Simulation summary

formula & symmetry & case & functional & remark & result & measured \\
\hline
hexagonal Ti4C2GeZn & No. 187 & in the unit cell of Ti4C2GeSn & r²SCAN & - & nearest-neighbor distance averaged over all atoms 2.309 Å; average distance from the Zn site to its 12 nearest neighbors 3.011 Å & - \\
triclinic In5SnBi3Te & No. 1 & - & HSE06 & - & volume 37.7 Å^3/atom & - \\
triclinic Zr4Ta & No. 2 & - & HSE06 & doubtful: it relaxed to a cell whose proportions differ from the given one's by over 8% & calculated VBM–CBM gap 0.00 eV & - \\
TaRhCo4 & F-43m & - & OFR2 & - & magnetic moment 1.02 μB per atom & - \\
orthorhombic Be4Te3Se & No. 38 & (010)-plane biaxial strain: +1% & SCAN+rVV10 & - & calculated E_g (direct) 2.105 eV & - \\
rhombohedral KRhS2 & No. 166 & - & GGA-PBEsol & - & volume 23.1 Å^3/atom & - \\
2H-AgAlO2 & - & uniaxially strained by +3% along [0001] & GGA-PBEsol & - & volume 11.2 Å^3/atom & unstrained AgAlO2 (P63/mmc): volume 11.09 Å³/atom (diffraction) \\
monoclinic Rb2H2SSe & No. 6 & - & r²SCAN & without LO-TO splitting & highest phonon wavenumber at q = 0 (without LO–TO splitting) 2652 cm^-1 & - \\
rhombohedral SnSi7 & No. 146 & (0001) biaxial strain, ε_∥ = +4.5%, ε_⊥ = 0 & optPBE-vdW & - & strain energy 38.56 meV/atom; ⟨σ_∥⟩ (tension positive) 6.105 GPa & - \\
tetragonal PtNiCuAl3 & No. 99 & - & GGA-PBEsol & - & compression modulus 165 GPa & - \\
TaFePtPd & I-4m2 & - & PET-OMat-S (machine-learned potential) & without LO-TO splitting & highest phonon wavenumber at q = 0 (without LO–TO splitting) 187 cm^-1 & - \\
rhombohedral Ge2SiC & No. 160 & - & HSE06 & - & calculated VBM–CBM gap 0.00 eV & - \\
ZrPdGeSi & Pmn21 & on the lattice of ZrNiGeSi & AM05 & - & DOS within ~0.2 eV of E_F 0.256 states/eV per atom & - \\
monoclinic CuGaSeS & No. 9 & - & B3LYP & doubtful: it includes the strain energy of another functional's geometry & ΔE_mix vs. I-42d CuGaSe2 and I-42d CuGaS2 6.617 meV/atom & - \\
cubic MgPtCuIn & No. 216 & - & PBEsol+SOC & - & E_form -0.38 eV/atom & - \\
tetragonal K2MgGeSe4 & No. 121 & (110)-plane biaxial strain: +2.4% & LDA & - & strain energy 5.521 meV/atom; ⟨σ_∥⟩ (tension positive) 1.394 GPa & - \\
monoclinic Sr2Nb2O7 & No. 12 & - & vdW-DF-cx & - & calculated E_g (direct) 4.119 eV & Sr2Nb2O7 (layered perovskite, Cmc21): band gap 4.0 eV \\
r-BN & - & (0001)-plane biaxial strain: +0.75% & HSE06 & - & calculated E_g (direct) 6.062 eV & BN (hexagonal (h-BN), P63/mmc): smallest direct gap 6.4 eV (film, 300 K, photocurrent spectroscopy) \\
tetragonal HfNb3N4 & No. 139 & - & MACE-MPA-0 (machine-learned potential) & - & volume 11.2 Å^3/atom & - \\
tetragonal Ac2SeSBr2 & No. 115 & (001)-plane biaxial strain: +1.5% & r²SCAN & - & calculated VBM–CBM gap 3.37 eV & - \\
rhombohedral CoNi & No. 166 & - & HISS & - & magnetic moment 1.50 μB per atom & Co0.5Ni0.5 (alloy, fcc, Fm-3m): saturation moment per atom 1.173 μB (298 K) \\
rhombohedral GaS & No. 166 & uniaxially strained by -1% along [11-20] & rev-vdW-DF2 & - & strain energy 0.696 meV/atom; uniaxial stress (tension positive) -0.993 GPa & - \\
tetragonal Nb2MoPt & No. 123 & - & MACE-MPA-0 (machine-learned potential) & - & E_form -0.30 eV/atom & - \\
rhombohedral Rb3NbSeTe3 & No. 160 & (0001)-plane biaxial strain: +1.2% & r²SCAN & - & volume 42.8 Å^3/atom & - \\
trigonal KLiCdO2 & No. 156 & - & AFQMC & - & energy of cohesion 3.317 eV/atom & - \\
rhombohedral MgCd6SeTe6 & No. 160 & - & GGA-PBEsol & - & volume 33.0 Å^3/atom & - \\
monoclinic BaSrCaS3 & No. 12 & - & MACE-MPA-0+D3(BJ) (machine-learned potential) & - & compression modulus 50 GPa & - \\
Mg6PbO8 & Fm-3m & - & TASK & - & m_e* 0.48 m_e & - \\
YScAg & I4mm & - & r²SCAN & doubtful & bulk resistivity at room temperature 149.8 μΩ·cm & - \\
chalcopyrite ZnGeAs2 & - & at 2 GPa & PET-MAD-S 1.6+D3(BJ) (machine-learned potential) & - & volume 21.6 Å^3/atom & ZnGeAs2 (I-42d) at ambient pressure: volume 22.40 Å³/atom (diffraction) \\
BaSrCdSb2 & Cm & - & GGA-PBEsol & - & volume 34.7 Å^3/atom & - \\
K4Na2AsP & P-6m2 & - & r2SCAN0 & - & volume 31.0 Å^3/atom & - \\